[DFT-r2SCAN] BaPt2Si [P63/mmc]: elastic constant C33 = 116.8 GPa, elastic constant C44 = 19.24 GPa, Poisson's ratio (Hill average) = 0.367, longitudinal speed of sound in a polycrystal = 3.476 km/s, transverse speed of sound in a polycrystal = 1.592 km/s, elastic Debye temperature = 188.5 K
[DFT-r2SCAN] BaLuTe₂F [P4/mmm]: elastic constant C33 = 139.1 GPa, elastic constant C44 = 18.44 GPa, Poisson's ratio (Hill average) = 0.255, longitudinal speed of sound in a polycrystal = 3.767 km/s, transverse speed of sound in a polycrystal = 2.161 km/s, elastic Debye temperature = 228.3 K
[r2SCAN+D3(BJ)] WMo₂TiSe₈ [P3m1]: elastic constant C33 = 51.00 GPa, elastic constant C44 = 13.47 GPa, Poisson's ratio (Hill average) = 0.237
[DFT-PBEsol] Hf4MoN4 [I4/m]: elastic constant C33 = 583.0 GPa, elastic constant C44 = 131.2 GPa, Poisson's ratio (Hill average) = 0.250, longitudinal speed of sound in a polycrystal = 5.967 km/s, transverse speed of sound in a polycrystal = 3.445 km/s, elastic Debye temperature = 496.1 K
[DFT-PBEsol] tricalcium dinitride [R-3c]: elastic constant C33 = 122.3 GPa, elastic constant C44 = 40.42 GPa, Poisson's ratio (Hill average) = 0.278, longitudinal speed of sound in a polycrystal = 6.866 km/s, transverse speed of sound in a polycrystal = 3.805 km/s, elastic Debye temperature = 483.3 K
[DFT-r2SCAN] CuSn4 [P3121]: elastic constant C33 = 74.91 GPa, elastic constant C44 = 11.29 GPa, Poisson's ratio (Hill average) = 0.403, longitudinal speed of sound in a polycrystal = 2.995 km/s, transverse speed of sound in a polycrystal = 1.210 km/s, elastic Debye temperature = 140.5 K
[DFT-PBEsol] Ta₄Mo₃ [P6/mmm]: elastic constant C33 = 378.4 GPa, elastic constant C44 = 43.17 GPa, Poisson's ratio (Hill average) = 0.376, longitudinal speed of sound in a polycrystal = 4.740 km/s, transverse speed of sound in a polycrystal = 2.111 km/s, elastic Debye temperature = 275.3 K
[DFT-r2SCAN] Ba₂Sr₂SiGe [P-4m2]: elastic constant C33 = 57.41 GPa, elastic constant C44 = 9.68 GPa, Poisson's ratio (Hill average) = 0.275, longitudinal speed of sound in a polycrystal = 3.444 km/s, transverse speed of sound in a polycrystal = 1.917 km/s, elastic Debye temperature = 185.4 K
[DFT-PBEsol] MgCdSe2 [P-4m2]: elastic constant C33 = 59.45 GPa, elastic constant C44 = 21.92 GPa, Poisson's ratio (Hill average) = 0.363, longitudinal speed of sound in a polycrystal = 3.942 km/s, transverse speed of sound in a polycrystal = 1.828 km/s, elastic Debye temperature = 204.2 K
[DFT-PBEsol] Sc₃Zn₂In [P4/mmm]: elastic constant C33 = 104.5 GPa, elastic constant C44 = 71.92 GPa, Poisson's ratio (Hill average) = 0.268, longitudinal speed of sound in a polycrystal = 5.053 km/s, transverse speed of sound in a polycrystal = 2.846 km/s, elastic Debye temperature = 352.1 K
[DFT-r2SCAN] Zr₂CuAs₂ [P6₃/mmc]: elastic constant C33 = 150.6 GPa, elastic constant C44 = 76.71 GPa, Poisson's ratio (Hill average) = 0.315, longitudinal speed of sound in a polycrystal = 5.309 km/s, transverse speed of sound in a polycrystal = 2.760 km/s, elastic Debye temperature = 351.0 K
[DFT (LDA)] ScSiS₃ [P-31m]: elastic constant C33 = 44.65 GPa, elastic constant C44 = 10.34 GPa, Poisson's ratio (Hill average) = 0.247
[HSE06+D3] carbon dioxide [P4₂/mnm]: elastic constant C33 = 11.10 GPa, elastic constant C44 = 6.40 GPa, Poisson's ratio (Hill average) = 0.310; vs experimental value: CO2 (Pa-3): Poisson's ratio 0.26 (80 K)
[DFT-r2SCAN] Ti₂Si [I4/mcm]: elastic constant C33 = 315.9 GPa, elastic constant C44 = 133.3 GPa, Poisson's ratio (Hill average) = 0.204, longitudinal speed of sound in a polycrystal = 8.153 km/s, transverse speed of sound in a polycrystal = 4.973 km/s, elastic Debye temperature = 656.9 K
[DFT-r2SCAN] Ir₈Li₃ZnGe₄ [I4/mmm], on the lattice of Co8Li3ZnGe4: elastic constant C33 = 748.1 GPa, elastic constant C44 = 162.2 GPa, Poisson's ratio (Hill average) = 0.320, longitudinal speed of sound in a polycrystal = 6.211 km/s, transverse speed of sound in a polycrystal = 3.197 km/s, elastic Debye temperature = 476.6 K
[DFT-PBEsol] calcium hafnium oxide [R-3]: elastic constant C33 = 180.1 GPa, elastic constant C44 = 58.34 GPa, Poisson's ratio (Hill average) = 0.305, longitudinal speed of sound in a polycrystal = 5.813 km/s, transverse speed of sound in a polycrystal = 3.081 km/s, elastic Debye temperature = 433.0 K
[DFT-PBEsol] Zr₃MnAl₃Si₂ [P-62m]: elastic constant C33 = 241.6 GPa, elastic constant C44 = 121.6 GPa, Poisson's ratio (Hill average) = 0.235, longitudinal speed of sound in a polycrystal = 6.980 km/s, transverse speed of sound in a polycrystal = 4.106 km/s, elastic Debye temperature = 534.0 K
[DFT-HSE06] Sc₂OsNi [P4/mmm]: elastic constant C33 = 236.7 GPa, elastic constant C44 = 57.86 GPa, Poisson's ratio (Hill average) = 0.277, longitudinal speed of sound in a polycrystal = 5.170 km/s, transverse speed of sound in a polycrystal = 2.872 km/s, elastic Debye temperature = 377.0 K
[r2SCAN+D3(BJ)] tin monophosphide [R-3m]: elastic constant C33 = 40.90 GPa, elastic constant C44 = 13.40 GPa, Poisson's ratio (Hill average) = 0.237
[DFT (LDA)] BaSrO₂ [P4/mmm]: elastic constant C33 = 176.6 GPa, elastic constant C44 = 42.25 GPa, Poisson's ratio (Hill average) = 0.279, longitudinal speed of sound in a polycrystal = 5.208 km/s, transverse speed of sound in a polycrystal = 2.883 km/s, elastic Debye temperature = 362.4 K
[DFT-r2SCAN] CaInBr₃ [R3m], on the lattice of CaInCl3: elastic constant C33 = 41.57 GPa, elastic constant C44 = 21.94 GPa, Poisson's ratio (Hill average) = 0.367, longitudinal speed of sound in a polycrystal = 3.546 km/s, transverse speed of sound in a polycrystal = 1.626 km/s, elastic Debye temperature = 172.4 K
[DFT-r2SCAN] HfRuIn5 [P4/mmm]: elastic constant C33 = 143.2 GPa, elastic constant C44 = 39.15 GPa, Poisson's ratio (Hill average) = 0.333, longitudinal speed of sound in a polycrystal = 3.934 km/s, transverse speed of sound in a polycrystal = 1.969 km/s, elastic Debye temperature = 236.5 K
[DFT-r2SCAN] YScSb [I4/mmm]: elastic constant C33 = 141.8 GPa, elastic constant C44 = 42.54 GPa, Poisson's ratio (Hill average) = 0.260, longitudinal speed of sound in a polycrystal = 4.870 km/s, transverse speed of sound in a polycrystal = 2.775 km/s, elastic Debye temperature = 310.8 K
[DFT-PBEsol] Ca2ScAg4Ge3 [P-4m2]: elastic constant C33 = 118.9 GPa, elastic constant C44 = 28.81 GPa, Poisson's ratio (Hill average) = 0.338, longitudinal speed of sound in a polycrystal = 4.170 km/s, transverse speed of sound in a polycrystal = 2.065 km/s, elastic Debye temperature = 251.9 K
[DFT-r2SCAN] Hg₂SnSiP₄ [I-4], on the lattice of Hg2GeSiP4: elastic constant C33 = 123.8 GPa, elastic constant C44 = 50.94 GPa, Poisson's ratio (Hill average) = 0.335, longitudinal speed of sound in a polycrystal = 4.842 km/s, transverse speed of sound in a polycrystal = 2.413 km/s, elastic Debye temperature = 288.8 K
[HISS] HfIrIn₅ [P4/mmm]: elastic constant C33 = 157.5 GPa, elastic constant C44 = 32.41 GPa, Poisson's ratio (Hill average) = 0.338, longitudinal speed of sound in a polycrystal = 3.855 km/s, transverse speed of sound in a polycrystal = 1.909 km/s, elastic Debye temperature = 229.8 K
[DFT-PBEsol] In2MoO6 [I-42m]: elastic constant C33 = 235.2 GPa, elastic constant C44 = 42.74 GPa, Poisson's ratio (Hill average) = 0.355, longitudinal speed of sound in a polycrystal = 5.866 km/s, transverse speed of sound in a polycrystal = 2.778 km/s, elastic Debye temperature = 397.0 K
[DFT (LDA)] Ca₂YTe₃ [P-3m1]: elastic constant C33 = 82.01 GPa, elastic constant C44 = 45.86 GPa, Poisson's ratio (Hill average) = 0.249, longitudinal speed of sound in a polycrystal = 4.261 km/s, transverse speed of sound in a polycrystal = 2.463 km/s, elastic Debye temperature = 265.1 K
[DFT-r2SCAN] ScPt₃Ge [P4mm]: elastic constant C33 = 224.7 GPa, elastic constant C44 = 25.66 GPa, Poisson's ratio (Hill average) = 0.346, longitudinal speed of sound in a polycrystal = 3.958 km/s, transverse speed of sound in a polycrystal = 1.923 km/s, elastic Debye temperature = 244.8 K
[DFT-HSE06] CaPb₂Te₃ [P-3m1], on the lattice of SrPb2Te3: elastic constant C33 = 54.71 GPa, elastic constant C44 = 30.14 GPa, Poisson's ratio (Hill average) = 0.227, longitudinal speed of sound in a polycrystal = 3.122 km/s, transverse speed of sound in a polycrystal = 1.855 km/s, elastic Debye temperature = 185.7 K
[N12] Sr₂AuP [R3m]: elastic constant C33 = 49.98 GPa, elastic constant C44 = 15.23 GPa, Poisson's ratio (Hill average) = 0.280, longitudinal speed of sound in a polycrystal = 3.142 km/s, transverse speed of sound in a polycrystal = 1.736 km/s, elastic Debye temperature = 183.5 K
[DFT-PBEsol] MgZn₂S₃ [P-3m1]: elastic constant C33 = 167.8 GPa, elastic constant C44 = 48.21 GPa, Poisson's ratio (Hill average) = 0.265, longitudinal speed of sound in a polycrystal = 6.134 km/s, transverse speed of sound in a polycrystal = 3.467 km/s, elastic Debye temperature = 452.4 K